Calculated properties

Calculations on CaAl2O4 (P21/m) with an estimate of Ce³⁺'s light (PBEsol ΔSCF and a learned potential's force constants) yield a predicted Stokes shift ΔS of the Ce³⁺ activator of 0.17 eV and a predicted full width at half maximum of each of the two Ce³⁺ emission sub-bands at room temperature of 175 meV.

With HSE06+D3, we obtain for CuBe2GaTe4 (I-4) a net magnetic moment μ of 0.00 μB/atom.

Calculations on a (310) slab of monoclinic Ga17O21N3 (#8) with r²SCAN+rVV10 yield a surface formation energy of 1.55 J/m2.

With r²SCAN, we obtain for ScTaBC (Cmcm) a volume per atom of 12.3 Å³ per atom.

In experiments on MnSn2 (I4/mcm), the formation enthalpy is -27.4 kJ/mol (tetragonal, 298 K). With r²SCAN+rVV10, we obtain for tetragonal manganese distannide (#140) a ΔE_f of -0.04 eV/atom.

With r²SCAN, we obtain for rhombohedral Ti2MnFe3Si2 (#160) a volume per atom of 11.4 Å³ per atom.

Calculations on tetragonal magnesium selenide (#87) with r²SCAN+rVV10 yield a shear modulus of 40 GPa and a modulus of elasticity in tension of 99 GPa.

With HSE06, we obtain for hexagonal Sr3Sb2O (#189) (remark: without spin-orbit coupling) a calculated E_g of 0.20 eV.

Calculations on interstitial He in Ba2LaBiO6 (P21/c) with r²SCAN (remark: in a cell of 20 atoms) yield a He binding energy (one added atom) of -0.94 eV and an excess volume of the cell with one added He atom over the pristine cell of 4.4 Å^3.

Calculations on a (10-14) slab of rhombohedral La2MgSiO6 (#148) with r²SCAN yield a VBM depth below vacuum of 6.21 eV.

With r²SCAN, we obtain for hexagonal Ca2NiSi3 (#191) a volumetric mass density of 3.13 g/cm3, an energy relative to the most stable decomposition products of 5 meV/atom, an E_coh of 4.41 eV/atom and a DOS at the Fermi level of 0.38 per eV per atom.

With r²SCAN+rVV10, we obtain for triclinic Li2V7Si4S16 (#1) a calculated E_g of 1.39 eV.

With rev-vdW-DF2, we obtain for monoclinic PdPt2RhSe4I2F2 (#6) a volume per atom of 22.3 Å³ per atom.

Calculations on Li3Eu3Te2O12 (Ia-3d) with r²SCAN yield a volume per atom of 12.0 Å³ per atom.

With r²SCAN, we obtain for cubic Tb2Ni2O7 (#227) a volumetric mass density of 7.62 g/cm3 and an energy relative to the most stable decomposition products of 40 meV/atom.

With r²SCAN, we obtain for a (130) slab of orthorhombic BaCu3Al2 (#65) (remark: perhaps lowered by a distortion) a surface formation energy of 0.77 J/m2.

With HSE06, we obtain for orthorhombic BiCu2AsS4 (#31) a calculated direct band gap of 1.19 eV.

Calculations on rhombohedral Zr3O (#167) with r²SCAN yield a shear modulus of 65 GPa and a modulus of elasticity in tension of 168 GPa.

In experiments on Bi2Te3 (R-3m), the smallest direct gap is 0.18 eV. With HSE06, we obtain for hexagonal bismuth(III) telluride (#186) a calculated direct band gap of 0.98 eV.

Calculations on NaSr3LaTi5O15 (I-42m) with HSE06 yield a calculated E_g of 3.46 eV.

With r²SCAN, we obtain for cubic LaCu3Ni4O12 (#204) a volumetric mass density of 6.68 g/cm3, an energy relative to the most stable decomposition products of -17 meV/atom, an E_coh of 4.71 eV/atom and a DOS at the Fermi level of 0.17 per eV per atom.

Calculations on triclinic Ca18Mg5PtO24 (#1) with PBE0 yield a net magnetic moment μ of 0.04 μB/atom.

With r²SCAN, we obtain for rhombohedral Ni8GaAl (#166) a shear modulus of 88 GPa and a modulus of elasticity in tension of 232 GPa.

With HSE06, we obtain for orthorhombic Ag2SnTe2Se (#36) a calculated E_g of 0.53 eV.